First-principles data

compound & space group & case & method & remark & result & experiment \\
\hline
InMnGaF$_{6}$ & P312 & ε$_{biax}$ = +3% in the (0001) plane & r2SCAN+rVV10 & - & largest atomic spin magnetic moment 4.457 μB; E(ε) − E(0) 7.713 meV per atom; average in-plane stress (σ$_{xx}$ + σ$_{yy}$)/2 (tensile > 0) 2.617 GPa & - \\
hafnium nickel stannide (HfNiSn) & P6$_{3}$/mmc & - & PBEsol & - & atomic volume 17.1 A^3/atom & HfNiSn (F-43m): volume = 18.77 Å³/atom (diffraction) \\
Cs$_{3}$AgTe & P6$_{3}$/m & - & SevenNet-0 (machine-learned potential) & - & G$_{Hill}$ 2.94 GPa; Hill-averaged Young's modulus 8.04 GPa; elastic constant C$_{11}$ 11.86 GPa; elastic constant C$_{12}$ 10.11 GPa; elastic constant C$_{13}$ 5.63 GPa; elastic constant C$_{33}$ 26.74 GPa & - \\
rocksalt baria & Fm-3m & under an applied pressure of 4 GPa & r2SCAN & - & a-axis length 5.457 Å; mass per unit volume 6.266 g/cm3; mean nearest-neighbour distance 2.729 Å; shortest bond length from Ba to its first coordination sphere 2.729 Å; maximum first-shell bond length around barium 2.729 Å; volumetric change -4.614 % & BaO (cubic, Fm-3m) at ambient pressure: density = 5.992 g/cm³ (single crystal, 298 K); BaO (rock salt, Fm-3m) at ambient pressure: a = 5.536 Å (powder, 300 K) \\
PbSn & R-3m & - & r2SCAN & - & density of states within about 0.2 eV of the Fermi energy 0.160 states/eV per atom & - \\
TiAg$_{3}$ & P6$_{3}$/mmc & ε$_{biax}$ = +1% in the (0001) plane & r2SCAN-L & - & net magnetization 0.38 μ_B/atom & - \\
ordered Hf$_{0.5}$Ti$_{0.5}$S$_{3}$ & Pm & - & LDA & - & calculated lowest direct bandgap 0.479 eV & - \\
AlInN2 & Pmn21 & - & PBEsol & without LO-TO splitting & highest-frequency Γ mode without LO–TO splitting 721 cm^-1 & - \\
MgAl$_{2}$SnO$_{6}$ & R3 & ε$_{biax}$ = +0.5% in the (0001) plane & r2SCAN & - & a-axis length 5.036 Å; unit-cell edge length c 13.36 Å; mass per unit volume 4.975 g/cm3; mean nearest-neighbour distance 1.907 Å; shortest bond length from Mg to its first coordination sphere 2.042 Å; maximum first-shell bond length around magnesium 2.148 Å & - \\
Co$_{2}$Sn$_{3}$ & P-3m1 & - & HSE06 & - & min. optical phonon freq. at Γ (imag. as negative) 106.4 cm^-1 & - \\
TaVNi$_{6}$ & Cmmm & - & BEEF-vdW & - & atomic volume 12.0 A^3/atom & - \\
PbZnHg$_{2}$S$_{4}$ & I-42m & - & LDA & doubtful: it includes the strain energy of another functional's geometry & formation enthalpy -0.39 eV/atom & - \\